Crystal & Symmetry & Case & experiment & Functional & Remark & Result \\
\hline
lautite (CuAsS) & Pnma & (100) surface & - & the study of adsorption in HSE06+D4 (starting from r2SCAN's structures) & at this coverage & E_ads(H) from HSE06+D4 0.47 eV; hydrogen adsorption energy minus sulfur adsorption energy using HSE06 with the D4 dispersion correction -0.06 eV \\
B2Ba3Pt7 & R-3m, no. 166 & - & - & DFT-r2SCAN & - & mean atomic volume 18.5 A^3/atom \\
Nb3Te2 & C2/m, no. 12 & - & - & r2SCAN+rVV10 & - & bulk elastic modulus 102 GPa \\
Rh2Si2Tb & I4/mmm, no. 139 & - & - & DFT-r2SCAN & - & crystal density 8.59 g cm⁻³; decomposition energy (negative if stable) -99 meV per atom; density of states at the Fermi level 0.43 per eV per atom \\
NiCuAl & P3m1 & - & - & DFT-r2SCAN & - & RMS Fermi velocity vF,rms 7.06 10⁵ m/s \\
Li4Nb3O12Ta & R3, no. 146 & substitutional tin impurity at the tantalum site (Sn_Ta) & - & the study of a defect in DD-RSH-CAM (with r2SCAN's lattice and size correction) & - & DD-RSH-CAM donor ionization energy 4.40 eV; DD-RSH-CAM acceptor transition level of the defect relative to the valence band maximum 2.02 eV; depth of the deepest CTL from the closest band edge (DD-RSH-CAM functional) 2.02 eV \\
AlAsSZn & R3m, no. 160 & - & - & DFT-r2SCAN & - & G 40 GPa; Young's modulus (Y) 102 GPa \\
FeCo3 & Pm-3m & (111) surface & - & DFT-r2SCAN & - & electron work function 5.15 eV \\
AgP2Te6V & P1, no. 1 & - & - & DFT-HSE06 & - & calculated smallest valence-to-conduction band separation at the same k-point 1.16 eV \\
monoclinic bismuth antimonate & C2/c, no. 15 & no spin & - & DFT-r2SCAN & - & crystal density 7.69 g cm⁻³; cohesive energy Ec 3.78 eV per atom \\
F48Gd7ScV8 & Fm-3m, no. 225 & - & - & r2SCAN+U & - & formation energy from the elements -3.73 eV per atom \\
Fe3Co & P4/mmm & (100) surface & - & RPBE & - & energy of adsorption of OH (GGA-RPBE) -0.60 eV \\
Ho3O6Sc & R-3, no. 148 & - & - & r2SCAN, without spin-orbit coupling, over all directions & - & me* 0.55 m0 \\
Pd3Zn (221) & Pm-3m, no. 221 & - & - & DFT-r2SCAN & - & electron work function 4.78 eV \\
BiCr7Nd8O24 (20-3) & P-1, no. 2 & - & - & r2SCAN+U & - & surface energy per unit area 1.27 J m-2 \\
chalcopyrite GaInP2 & I-42d, no. 122 & - & - & the study of doping limits (r2SCAN, against HSE06's band edges) & - & p-type dopability limit above the valence band edge -0.47 eV; n-type pinning energy below the CBM -0.33 eV; max(n-type doping limit below CBM, p-type doping limit above VBM) -0.33 eV \\
Cs2CrH5 & P4/mmm & - & - & r2SCAN+rVV10 & - & mean atomic volume 20.4 A^3/atom \\
As2O6S & P21212, no. 18 & - & volume 14.12 Å³/atom (diffraction) & r2SCAN+rVV10 & - & mean atomic volume 13.9 A^3/atom \\
beryllium chromite (BeCr2O4) & Pnma, no. 62 & (121) facet & - & r2SCAN+U & - & valence band maximum below the vacuum level 5.63 eV \\
BaLa2MgO5 & I4/mcm, no. 140 & - & - & DFT-r2SCAN & - & G 62 GPa; Young's modulus (Y) 157 GPa \\
O7Ti6 & C2/m, no. 12 & - & - & DFT-r2SCAN & - & crystal density 4.79 g cm⁻³; decomposition energy (negative if stable) 36 meV per atom; cohesive energy Ec 6.60 eV per atom; density of states at the Fermi level 0.25 per eV per atom \\
NiSb2Sm & P4/nmm, no. 129 & - & - & DFT-r2SCAN & - & mean atomic volume 23.0 A^3/atom \\
tetragonal perovskite strontium hafnium oxide & - & - & SrHfO3 (cubic perovskite, Pm-3m): band gap 6.1 eV & an optimally tuned hybrid with spin-orbit coupling & - & calculated E_gap 6.47 eV \\
Fe2RbSe3 & Cmcm, no. 63 & - & - & DFT-r2SCAN & - & highest magnetic moment on any atom 3.21 Bohr magnetons; μ_0M_s 0.00 T; energy change from FM to the most stable non-FM ordering -458 meV per magnetic atom \\